First-principles data

TiNb2TaC4 (space group Pmmm)
functional: r²SCAN+D3(BJ)-ATM
density of states within about 0.2 eV of the Fermi energy: 0.334 states/eV per atom

ordered Ta1.5Nb2.5Au (space group Amm2)
functional: PBEsol
cell volume per atom: 17 A^3/atom

anti-Ruddlesden–Popper Ca4Bi2O, +4.5% shear strain between [100] and [001]
functional: r2SCAN
remark: doubtful: two programs disagree under PBEsol
orientationally averaged electronic relative permittivity ε_r,∞: 8.739
zero-frequency electronic refractive index (directional average): 2.956

GaSiO3 (space group P-31m), +1.5% shear strain between [0001] and [11-20]
functional: r2SCAN
calculated smallest direct gap: 4.575 eV

Ba3BeN2O (space group P4/mmm)
functional: HSE06
cell volume per atom: 21 A^3/atom

Y3Zn2In (space group P4/mmm)
functional: HSE06
cell volume per atom: 24 A^3/atom

ZrPtSi2 (space group R-3m)
functional: AM05
in-plane ρλ product: 25.44 10⁻¹⁶ Ω m²
c-axis resistivity–mean free path product: 20.69 10⁻¹⁶ Ω m²

TaNi2In (space group Fm-3m)
functional: HSE12s
calculated energy band gap: 0.0 eV

AlB2P2Sb (space group P3m1)
functional: RPA@r²SCAN
ΔE_f: -0.1 eV per atom

RuRh2Pt (space group I-4m2)
functional: PET-OMat-S (machine-learned potential)
Hill shear modulus: 142.5 GPa
Hill-averaged Young's modulus: 361.0 GPa
elastic constant C11: 400.8 GPa
elastic constant C12: 184.1 GPa
elastic constant C13: 188.7 GPa
elastic constant C33: 392.3 GPa

Lu3C2 (space group P-3m1), on the lattice of Y3C2
functional: MS-B86bl
density of states within about 0.2 eV of the Fermi energy: 0.324 states/eV per atom

LiScSe2 (space group R-3m)
functional: PET-OMAD-S (machine-learned potential)
cell volume per atom: 20 A^3/atom

AgIrS2 (space group R3m)
functional: PBEsol
cell volume per atom: 17 A^3/atom

SnPbSi4C2Ge4 (space group Cm)
functional: r2SCAN
average distance from Sn to its 3 nearest neighbors: 2.279 Å
average distance from Pb to its 3 nearest neighbors: 2.393 Å

Ge3C (space group P63mc)
functional: HSE06
Θ_D (elastic): 447.9 K

PbSnSSe (space group R3m), at 1.5 GPa
functional: PBEsol
cell volume per atom: 25 A^3/atom

GaAl2P2Sb (space group I-4m2), +1% biaxial strain in the (001) plane
functional: PET-OMat-S (machine-learned potential)
average κ_L at 300 K: 22.36 W m-1 K-1
κ_L (⊥ c, 300 K): 26.64 W m-1 K-1
average κ_L at 300 K (isotopically pure): 22.93 W m-1 K-1

Au4Co3 (space group I4/mmm)
functional: PBEsol
shear sound speed (polycrystalline): 1.700 km/s
Θ_D (elastic): 235.4 K

1T-CoTe2
functional: r²SCAN+SOC
cell volume per atom: 23 A^3/atom
measured: CoTe2 (Pnnm): volume 21.60 Å³/atom (diffraction)

Zr6Sn2O (space group Fm-3m)
functional: HSE06
cell volume per atom: 20 A^3/atom

Ge2C (space group I-4m2)
functional: optB86b-vdW
density of states within about 0.2 eV of the Fermi energy: 0.053 states/eV per atom

Tl2BiOF5 (space group I4mm)
functional: HSE06
ΔE_f: -1.7 eV per atom

CaLaNi2Si4 (space group Amm2), +3% biaxial strain in the (100) plane
functional: SevenNet-l3i5 (machine-learned potential)
remark: without LO-TO splitting
top zone-centre optical mode: 381 1/cm

LiAg4Br5 (space group I4/m)
functional: r2SCAN
cell volume per atom: 24 A^3/atom

MgGeBi2 (space group I-42d)
functional: WC
calculated energy band gap: 0.0 eV

CsAlS2 (space group C2/c), +1.6% uniaxial strain along [010]
functional: PBEsol
softest optical mode frequency at q = 0 (negative if unstable): 36.50 1/cm
orientationally averaged electronic relative permittivity ε_r,∞: 3.595
zero-frequency electronic refractive index (directional average): 1.896

Rh2Cd3AuZn6 (space group I4mm)
functional: r²SCAN+SOC
calculated energy band gap: 0.0 eV

ordered Cs0.5K1.5ZnSe2 (space group Cm)
functional: r2SCAN
calculated smallest direct gap: 2.715 eV

MoVS2Se2 (space group P3m1), at 3 GPa
functional: optB86b-vdW
density of states within about 0.2 eV of the Fermi energy: 0.347 states/eV per atom
spin polarization P close to the Fermi level: -34.96 %
largest on-site spin moment: 0.662 μ_B

Ca2ScTaO6 (space group P4/mmm)
functional: PBEsol
remark: without LO-TO splitting
top zone-centre optical mode: 884 1/cm

Cr2MoFe (space group Fm-3m), on the lattice of V2MoFe
functional: LDA
magnetic moment per atom: 0.5 μB/atom

Pb2SnS2Se (space group P3m1)
functional: PET-OMat-S (machine-learned potential)
K_0: 42 GPa